Calculated properties

Ir7Ag [Fmm2] was studied in PET-OMat-S (machine-learned potential), where its atomic volume equals 15 Å3/atom.
Within DFT (r2SCAN), neptunium(IV) bromide [I41/amd] is found to have an atomic volume of 32 Å3/atom.
C4H8N2O2Se [P-1] (-1% biaxial strain in the (010) plane) was studied in r²SCAN+D3(BJ), where its atomic volume equals 10 Å3/atom.
Within hybrid DFT (HSE06), ZrSnO4 [P-421m] is found to have an atomic volume of 12 Å3/atom.
Within PET-MAD-S 1.6+D3(BJ) (machine-learned potential), C4H4GaI3N2 [P-1] is found to have an atomic volume of 19 Å3/atom. Experimentally, C4H4GaI3N2 (P-1) has a volume of 19.56 Å³/atom (123 K, diffraction).
Within SevenNet-0 (machine-learned potential), Ti5RuFe4 [P4/mmm] (+0.8% uniaxial strain along [110]) is found to have an atomic volume of 13 Å3/atom.
Within PBEsol+D3(BJ), ordered Rb0.5NaLi1.5P [R-3m] is found to have an atomic volume of 21 Å3/atom.
Within hybrid DFT (HSE06), Sn3Pb3S2Te4 [Pm] (-0.5% uniaxial strain along [100]) is found to have an atomic volume of 31 Å3/atom.